## copper platinum tin telluride CuPt₇Sn₈Te₈ in #1
r²SCAN+rVV10 results
density: 10.17 g/cm³
energy above competing phases: 49 meV/atom
cohesive energy: 4.43 eV/atom
states at Fermi level: 0.33 per eV per atom

## Ag15Ge2P15N32 in P2
r²SCANh results
computed band gap with spin-orbit coupling: 2.70 eV
density: 6.25 g/cm³
energy above competing phases: 136 meV/atom

## Al₃₅P₃₆H₃ in #156
r²SCAN results
density: 2.30 g/cm³
energy above competing phases: 18 meV/atom
cohesive energy: 4.13 eV/atom

## Ca₃Al₂As₂P₂ in #15
r²SCAN results
net moment: 0.00 μB/atom

## Ca4ScGaAl2O10 in P21/c, (411) surface
r²SCAN results
surface energy: 1.45 J/m2

## Cd2Sn2As3P in C2
HSE results
computed band gap: 0.51 eV

## ruthenium beryllium hydride RuBe₂H₆ in #12, neutral Ru vacancy defect, Ru-rich conditions
r²SCAN results
defect formation energy: 2.03 eV

## Cu3Cd2Al3Te6Se2 in P2
r²SCAN results
bulk modulus: 54 GPa

## monoclinic barium iridium trioxide in #12
r²SCAN results
energy of formation: -1.81 eV/atom

## actinium vanadium oxide AcVO₄ in #14
r²SCAN+rVV10 results
energy of formation: -3.36 eV/atom

## orthorhombic SiSe2 in Ibam
r²SCAN+rVV10 results
volume: 28.1 Å³/atom
experiment: volume = 28.25 Å³/atom (diffraction)

## Mg₂Be₆Te₃Se₅ in #1
r²SCAN+rVV10 results
energy of formation: -0.85 eV/atom

## manganese gallium oxide MnGaO₃ in #12
r²SCAN results
mean surface energy of the equilibrium shape: 0.55 J/m²
share of the equilibrium shape on its main form of face: 64 %
flatness of the equilibrium shape: 3.11
elongation of the equilibrium shape: 1.24
sphericity of the equilibrium shape: 0.68
formation energy of a 5 nm particle: -1.978 eV per atom

## tantalum vanadium oxide TaVO₅ in #14, (100)-oriented surface
r²SCAN+U+rVV10 results
ionization energy: 9.15 eV

## Sc-Rh-Pt compound Sc₃Rh₂Pt₇ in #123
r²SCAN results
net moment: 0.00 μB/atom

## ZnSnAs2 in P-4m2
r²SCAN+rVV10 results
net moment: 0.00 μB/atom

## Cs₃TeSe in #174
r²SCAN+rVV10 results
density: 4.29 g/cm³
energy above competing phases: -1 meV/atom
cohesive energy: 2.74 eV/atom

## La₃NTe in #62
r²SCAN+rVV10 results
remark: the magnetic order is undecided
net moment: 0.14 μB/atom

## Ba₃SrBi₂RhIrO₁₀ in #5, (001)-oriented surface
r²SCAN results
remark: from the mean of two faces 0.4 eV apart
semilocal ionisation energy: 2.46 eV
semilocal electron affinity: 1.87 eV

## W-Re-Ni compound WRe₂Ni₉ in #194
r²SCAN results
volume: 11.5 Å³/atom

## Li₄Sc₃Zr₇Ir₈Cu₃Sn₆Sb₄ in #3
r²SCAN results
electronic permittivity by r2SCAN: 18.51

## MoSb₂O₈ in #13
r²SCAN results
volume: 15.2 Å³/atom

## sinoite (disilicon dinitride oxide)
r²SCAN results
electronic permittivity by r2SCAN: 3.19

## MgCu2-type SrAl₂
r²SCAN, from the Fermi surface results
mean plasma frequency: 5.39 eV